Crystal & Symmetry & System & Theory & Remark & Result & experiment \\
\hline
Ta2Co3Si & P63/mmc, #194 & - & r2SCAN & - & ΔE_f -0.4 eV atom⁻¹ & - \\
Cr6Ga2GeCN2 & Cmcm, #63 & - & r2SCAN & the magnetic order is undecided & max. atomic moment 2.31 μB; magnetization 0.00 T; absolute spin polarisation at the Fermi level 0.00 %; ferromagnetic stabilization energy relative to the lowest competing magnetic order -107 meV per magnetic atom & - \\
CoTeO4 & P21/c, #14 & - & r2SCAN & - & ΔE_f -1.1 eV atom⁻¹ & - \\
K2HfTiTe4 & P2/m, #10 & spin-restricted & r2SCAN & - & density 5.55 g/cc; cohesive energy (E_coh) 3.75 eV atom⁻¹; total DOS at the Fermi energy 0.865 per eV per atom & - \\
BaI2 & P42/mnm & - & r2SCAN & - & ΔE_f -2.0 eV atom⁻¹ & BaI2 (Pnma): formation enthalpy -605 kJ/mol (298 K) \\
TaTcO4(112) surface & I41md, #109 & - & r2SCAN & - & surface energy σ 1.6 J m⁻² & - \\
CuGaO2 (copper(I) gallium oxide) & P-6m2, #187 & spin-restricted & r2SCAN+U & - & average volume per atom 10 Å³ per atom & CuGaO2 (R-3m): volume 11.32 Å³/atom (diffraction) \\
RbTlFeCrVO5(PO4) & C2/m, #12 & - & r2SCAN+U & - & rigidity modulus 23 GPa; Young's modulus (Y) 58 GPa & - \\
ScHfSi & I4/mmm & - & r2SCAN & - & density 7.38 g/cc; energy above the convex hull of competing phases 148 meV per atom; cohesive energy (E_coh) 5.63 eV atom⁻¹; total DOS at the Fermi energy 0.68 per eV per atom & - \\
AlMo3N5 & P-1, #2 & - & r2SCAN & - & density 6.99 g/cc; energy above the convex hull of competing phases 36 meV per atom; cohesive energy (E_coh) 5.70 eV atom⁻¹; total DOS at the Fermi energy 0.07 per eV per atom & - \\
Pb3ZrO5 & P-1, #2 & - & r2SCAN+rVV10 & - & density 8.67 g/cc; energy above the convex hull of competing phases 31 meV per atom; cohesive energy (E_coh) 5.37 eV atom⁻¹ & - \\
ZrO2 (zirconium(IV) oxide) & P42/nmc, #137 & (001)-oriented surface & r2SCAN & - & surface energy σ 1.4 J m⁻² & ZrO2 (tetragonal, P42/nmc): mean surface energy 0.9 J/m² (powder, nanostructure, surface enthalpy, nanocrystalline, area from XRD crystallite size, oxide melt solution calorimetry) \\
Hg2OS & P3, #143 & - & r2SCAN+rVV10 & - & density 8.20 g/cc; cohesive energy (E_coh) 2.28 eV atom⁻¹ & - \\
Zr3CO4 & R-3m, #166 & - & r2SCAN+rVV10 & - & density 6.28 g/cc; energy above the convex hull of competing phases 115 meV per atom; cohesive energy (E_coh) 7.63 eV atom⁻¹ & - \\
Cu3HfO5 & P-1, #2 & - & r2SCAN+U & - & ΔE_f -1.8 eV atom⁻¹ & - \\
ZrSnSiO6 & Cm, #8 & - & r2SCAN+rVV10 & - & net spin moment 0.0 μB/atom & - \\
Na3BP2O8 & C2/c, #15 & - & r2SCAN & - & ΔE_f -2.5 eV atom⁻¹ & - \\
LiMnPt & P4/mmm, #123 & - & r2SCAN & - & average volume per atom 14 Å³ per atom & - \\
Zr8CoNi5Pd3Pb8(10-14) surface & R3m, #160 & - & PBEsol & - & surface energy σ 1.7 J m⁻² & - \\
zinc-blende lithium fluoride & - & - & the relaxation of a second structure type (r2SCAN+rVV10) & - & ΔE_g (DFT, original phase → rock salt) 1.75 eV; ΔV/V_0 (original phase → B1) -19.6 % & - \\
Sr2MnOS3 & P2, #3 & - & r2SCAN & - & average volume per atom 21 Å³ per atom & - \\
LiAlMo4O8 & F-43m & - & r2SCAN+U & - & bulk elastic modulus 147 GPa & - \\
zinc-blende manganese mononitride & - & double counting: following, bands: pbesol, kelvin: 600 & PBEsol+DMFT at 600 K & - & proportion of states on the magnetic ions at the poorer edge of the DMFT band gap, defined as 0 if the gap is absent or set by a broad band 0.00 % & - \\
Sn4Ge(114) surface & Imma, #74 & - & r2SCAN & - & electron work function 4.3 eV & - \\
Ti3MnFe4Co4Si4 & Fm-3m, #225 & - & r2SCAN & - & rigidity modulus 104 GPa; Young's modulus (Y) 273 GPa & - \\
Sc2AsP & R-3m & (10-14) surface & r2SCAN & - & surface energy σ 0.8 J m⁻² & - \\
BaCu4N2 & P-1 & - & r2SCAN & - & average volume per atom 15 Å³ per atom & - \\
Ta2NiH3 & Cc, #9 & - & r2SCAN & - & ΔE_f -0.2 eV atom⁻¹ & - \\
Ca2TiVN4 & R-3m, #166 & - & r2SCAN & - & density 4.36 g/cc; energy above the convex hull of competing phases 148 meV per atom; cohesive energy (E_coh) 5.48 eV atom⁻¹; total DOS at the Fermi energy 0.09 per eV per atom & - \\
MgMn3Ni3Rh & R-3m, #166 & - & r2SCAN & - & calculated E_g 0.0 eV & - \\
Mn4Co4Ge7 & I4/mmm, #139 & - & r2SCAN & - & net spin moment 0.0 μB/atom & - \\
Ir2SiO6 & P21 & - & r2SCAN & the magnetic order is undecided & max. atomic moment 0.34 μB; magnetization 0.06 T; absolute spin polarisation at the Fermi level 7 %; ferromagnetic stabilization energy relative to the lowest competing magnetic order 3 meV per magnetic atom & - \\